With DFT (PBEsol), we obtain for Li_Zn in Al3 Ga1 O8 Zn2 [R-3m, No. 166] (1 out of 4) a net spin magnetic moment per cell of 0.992 μB and a largest on-site spin moment of 0.131 μB.

With DFT (PBE), we obtain for neutral Cu_i in pyrochlore indium germanate (44-site supercell) (remark: doubtful) a computed width of the largest electronic gap close to EF of 0.208 eV. In the lab, undoped In2Ge2O7 (C2/m) shows a band gap of 4.43 eV.

Calculations on P_Se (site 3 of 3) in ordered ZnS0.5Se0.5 [P3m1, No. 156] (16.7% P doping) with DFT (r2SCAN) (remark: doubtful: the moment doesn't fit the electron count, so bands are partly filled on this k-mesh) yield a net spin magnetic moment per cell of 0.535 μB and a largest on-site spin moment of 0.186 μB.

With r²SCAN+D3(BJ), we obtain for I_Se (site 6 of 7) in Se7 Ta2 Te1 W2 [P1, No. 1] (1 out of 14) a N(E) within ~0.4 eV of EF of 0.350 states/eV per atom.

Calculations on neutral V_Zn (site 1 of 2) in Be1 Mg1 S4 Zn2 [R3m, No. 160] (32-site supercell) with optB88-vdW yield a computed width of the largest electronic gap close to EF of 2.785 eV and a computed ε(lowest unoccupied) − ε(highest occupied) of 0.000 eV.

With LDA (VWN), we obtain for Sn1 Te4 Zn3 [Pm-3m, No. 221] (remark: doubtful) a N(E) within ~0.4 eV of EF of 0.264 states/eV per atom.

Calculations on titanium monosilicide (TiSi) [Fm-3m, No. 225] with DFT (PBE) yield a N(E) within ~0.2 eV of EF of 0.304 states/eV per atom and an average Fermi velocity of 3.405 10⁵ m/s.

Calculations on Al_Sn (site 8 of 10) in Ge1 Sn5 [P1, No. 1] (1 out of 20) with DFT (PBEsol) yield a lattice constant a of 4.493 Å, a cell length b of 7.801 Å, a cell parameter along the c axis of 11.95 Å, an average bond length at the dopant site (4 nearest neighbors) of 2.669 Å and a relative change in mean atomic volume of -1.718 %.

With DFT (PBEsol), we obtain for a (001)-oriented surface of As2 Ba1 Ni2 [C2/m, No. 12] (film 11.7 angstroms in thickness) an average nearest-neighbour interatomic distance of 2.482 Å, a slab thickness d between the centres of the outermost atoms of 10.67 Å and a shortest interatomic contact of 2.259 Å.

With DFT-LDA, we obtain for CdMnCl4 [C2/m] a ΔHf of -1.3 eV per atom.

Calculations on neutral V_Se (site 2 of 3) in a sheet of arsenic triselenide (As2Se3) (30-site supercell) with DFT (r2SCAN) yield an IP of 4.9 eV.

Calculations on O8 Sc1 Ta2 Y1 [P1, No. 1] with MACE-MPA-0 (machine-learned potential) yield a compression modulus of 118 GPa.

With DFT-LDA, we obtain for orthorhombic zinc germanium nitride a mean atomic volume of 11 Å3/atom. Experimentally, ZnGeN2 (Pna21) has a volume of 11.40 Å³/atom (diffraction).

Calculations on ZrTiSe4 [Cmmm] with GFN1-xTB (tight binding) (remark: doubtful: it relaxed to a cell whose proportions differ from the given one's by over 8%) yield a mean atomic volume of 23 Å3/atom. In experiments on ZrTiSe4 (P2/m), the volume is 23.13 Å³/atom (diffraction).

Calculations on neutral V_O (next to 2 Hf) in ordered Hf0.75Zr0.25O2 [I-42m, No. 121] (24-site supercell) with PBE0 yield a computed width of the largest electronic gap close to EF of 3.160 eV and a computed ε(lowest unoccupied) − ε(highest occupied) of 2.774 eV.

With DFT-LDA, we obtain for a (11-20)-oriented surface of Br1 K1 O3 [R3m, No. 160] (film 17.8 angstroms in thickness) an EA of 2.8 eV.

With revTPSS, we obtain for Nb substituting for Ta (8-fold site) in hexagonal Ta5Si3 [P63/mcm] (1 in 20) a N(E) within ~0.4 eV of EF of 0.613 states/eV per atom.

With PBE+U, we obtain for K2NiO2 [I4/mmm] a magnetization M of 0.4 Bohr magnetons per atom.

Calculations on C4 Ta1 Ti3 [C2/m, No. 12] with SevenNet-l3i5 (machine-learned potential) yield a mean atomic volume of 10 Å3/atom.

With DFT-LDA, we obtain for a (100)-oriented surface of C1 Hf4 N1 [Cmmm, No. 65] (film 7.6 angstroms in thickness) a surface energy σ of 2.9 J m⁻².

Calculations on the (100) surface of BaSi [Cmcm] (7.4 Å film) with DFT (PBEsol) yield a N(E) within ~0.2 eV of EF of 0.830 states/eV per atom.

With PBE+D3(BJ), we obtain for neutral V_S in 2H-molybdenum disulfide (24-site supercell) a mean outward NN displacement Δr around the defect of -0.027 Å and a maximum host-atom displacement of 0.038 Å.

With DFT (PBEsol), we obtain for hafnium carbide (HfC) [P63/mmc, No. 194] a N(E) within ~0.2 eV of EF of 0.084 states/eV per atom.

With GFN1-xTB (tight binding), we obtain for Mo1 Se4 Ti1 [P-6m2, No. 187] (remark: doubtful: it relaxed to a cell whose proportions differ from the given one's by over 8%) a N(E) within ~0.4 eV of EF of 0.679 states/eV per atom.

Calculations on a thin (111)-oriented layer of strontium hydride (SrH2) (~10 Å thick) with DFT (PBE) yield an EA of 2.5 eV.

Calculations on a (001)-oriented surface of Al3 As2 Y2 [C2/m, No. 12] (film 21.0 angstroms in thickness) with DFT-LDA (remark: doubtful: it includes the strain energy of another functional's geometry) yield a surface energy σ of 0.8 J m⁻².

Calculations on a (001)-oriented surface of orthorhombic manganese phosphide (film 8.8 angstroms in thickness) with DFT (r2SCAN) yield a N(E) within ~0.2 eV of EF of 0.594 states/eV per atom, a spin polarization near the Fermi level of -21.13 % and a largest on-site spin moment of 3.099 μB.

Calculations on ordered Ge2.5Si0.5C [R3m, No. 160] with DFT (PBEsol) yield a lattice constant a of 3.585 Å and a cell parameter along the c axis of 36.08 Å.

With r²SCAN+rVV10, we obtain for neutral H_i in ordered Ga0.25Al0.75N [P-43m, No. 215] (32-site supercell) (remark: doubtful) a net spin magnetic moment per cell of 0.185 μB and a largest on-site spin moment of 0.008 μB.

With SevenNet-l3i5 (machine-learned potential), we obtain for chalcopyrite zinc germanium arsenide a ΔHf of -0.2 eV per atom. As measured, it has a formation enthalpy of -73.2 kJ/mol.

Calculations on a (10-10)-oriented surface of Li1 Sb1 Te2 [P-3m1, No. 164] (film 14.8 angstroms in thickness) with DFT (PBEsol) yield an EA of 4.2 eV.

With DFT (PBE), we obtain for InAl3O6 [R3] a reciprocal of the direction-averaged inverse hole effective mass of 2.227 mₑ.